When LiGaSnS4 (I-4, #82) is calculated with r2SCAN+rVV10, the calculated minimum vertical gap between the valence and conduction bands is 2.54 eV.
We ran r2SCAN on ScSBr (Cmcm, #63) and found that its magnetic moment per atom is 0.00 Bohr magnetons per atom.
When K2Sn2O3 (I213) is calculated with evGW0, the calculated band gap E_g is 2.39 eV.
We ran r2SCAN on Ca4Tl3Ge4 (C2/m) and found that its magnetic moment per atom is 0.00 Bohr magnetons per atom.
When Bi2GeO5 (Cmc21) is calculated with r2SCAN, the conduction-band density of states effective mass is 0.62 mₑ, the minimum directional electron effective mass is 0.41 mₑ, the heaviest principal electron mass is 1.54 mₑ, the energy of the next band above the CBM at the same k-point, relative to the CBM is 1.20 eV, the valence-band DOS effective mass is 2.78 mₑ and the hole effective mass in the lightest direction is 0.89 mₑ.
When Li3Cu (Pm-3m, #221) is calculated with PBEsol, the Allen–Dynes logarithmic average frequency is 15.7 meV, the intrinsic London penetration depth is 38 nm, the superconducting coherence length in the clean limit is 1868 nm and the twice the first moment of the Eliashberg function α²F(ω) is 248 meV².
When ordered Ti2In0.5Al0.5C (P-6m2, #187) is calculated with r2SCAN, the magnetic moment per atom is 0.00 Bohr magnetons per atom.
When SnCN2 (R-3m, #166) is calculated with r2SCAN, the D_calc is 4.06 g/cm^3, the decomposition energy ΔE_d (compound minus competing phases) is 259 meV per atom and the E_coh per atom is 4.86 eV/atom.
When CaYCdTl (F-43m) is calculated with PBEsol, the electron-phonon resistivity at 300 K along the direction of highest conductivity is 18.02 μΩ·cm, the ratio of the largest to the smallest principal resistivity is 1.00, the phonon-limited electrical resistivity at 77 K from the Ziman formula is 3.67 μΩ·cm, the phonon-limited temperature coefficient of resistivity α (300 K) is 0.346 % per K, the Drude relaxation time at 300 K is 18.3 fs and the PBEsol plasma energy is 3.85 eV.
When TiCuSb (Cmcm, #63) is calculated with r2SCAN+rVV10, the V/N is 16.7 Å³/atom.
In experiments on Si3N4 (P63/m), the electronic permittivity is 4. We ran r2SCAN+rVV10 with independent particles and HSE06's gap on beta-Si3N4 and found that its electronic contribution to the relative permittivity at the independent-particle level is 3.83, its Abbe no. is 55.1, its polarization anisotropy of the absorption onset is 0.29 eV and its α(589 nm) is 0.00 per μm.
When RhSi3SbAs2 (Cm) is calculated with r2SCAN+rVV10 (remark: without LO-TO splitting), the ω_max(Γ) is 438 cm^-1.
When Mo4S8I (P2/m, #10) is calculated with r2SCAN+rVV10, the D_calc is 4.63 g/cm^3, the decomposition energy ΔE_d (compound minus competing phases) is 28 meV per atom, the E_coh per atom is 4.74 eV/atom and the density of states at the Fermi energy is 0.13 per eV per atom.
We ran PBEsol on K2Dy3O(BO3)3 (Cm, #8) and found that its D_calc is 5.40 g/cm^3.
We ran r2SCAN+rVV10 on Sn(OH)2 (C2/c, #15) and found that its V/N is 11.4 Å³/atom.
We ran r2SCAN+rVV10 on ZrRhPb (P-62m, #189) and found that its ω_p,max is 4.39 eV and its plasma frequency anisotropy ω_p,max/ω_p,mid is 4.6.